DFT results

Task: estimate the PET-OMat-S (machine-learned potential) result for rhombohedral FeLaO3.
Answer: mean atomic volume 12.5 Å³ per atom
As measured, FeLaO3 (Pnma) has a volume of 12.10 Å³/atom (50 K, diffraction).

Q: What does r²SCAN give for CoFe4Ni6Pt (space group P1, no. 1)?
A: The mean atomic volume is 11.5 Å³ per atom.

Task: estimate the HSE06 result for Sr5TeSe4 (space group I4/mmm).
Answer: mean atomic volume 32.2 Å³ per atom

Q: What does PBEsol give for Hf2LiN3 (space group C2/m, no. 12) (remark: doubtful: it relaxed to a cell whose proportions differ from the given one's by over 8%)?
A: The mean atomic volume is 11.4 Å³ per atom.

Q: What does PET-MAD-S 1.6+D3(BJ) (machine-learned potential) give for At3In (space group C2/m, no. 12)?
A: The mean atomic volume is 40.2 Å³ per atom.

Task: estimate the MACE-MPA-0+D3(BJ) (machine-learned potential) result for ordered BeHg0.5Zn0.5Se2 (space group Cm, no. 8).
Answer: mean atomic volume 21.1 Å³ per atom

Q: What does r²SCAN give for Ta3W (space group R-3m, no. 166)?
A: The mean atomic volume is 17.4 Å³ per atom.

Task: estimate the MACE-MPA-0 (machine-learned potential) result for MgPb4S4Se (space group C2/m).
Answer: mean atomic volume 26.2 Å³ per atom

Task: estimate the PBEsol result for AlGa3O4 (space group C2).
Answer: mean atomic volume 13.3 Å³ per atom

Task: estimate the r²SCAN result for As2Ni10PbSi (space group I4/mmm, no. 139).
Answer: mean atomic volume 12.4 Å³ per atom

Task: estimate the r²SCAN result for Al2CdGa6Pd6 (space group R-3, no. 148).
Answer: mean atomic volume 16.6 Å³ per atom

Q: What does r2SCAN+D3(BJ) give for In2S5 (space group C2/m, no. 12)?
A: The mean atomic volume is 23.6 Å³ per atom.

Q: What does r²SCAN give for AsBa3La3P2Se3 (space group Cm, no. 8)?
A: The mean atomic volume is 32.5 Å³ per atom.

Q: What does r2SCAN+D3(BJ) give for Ir8Mg (space group I4/mmm, no. 139)?
A: The mean atomic volume is 14.2 Å³ per atom.

Q: What does r²SCAN give for Cd6S4TeSe (space group C2)?
A: The mean atomic volume is 22.2 Å³ per atom.

Task: estimate the MEAM (force field) result for CoFe4 (space group Fmmm, no. 69).
Answer: mean atomic volume 11.6 Å³ per atom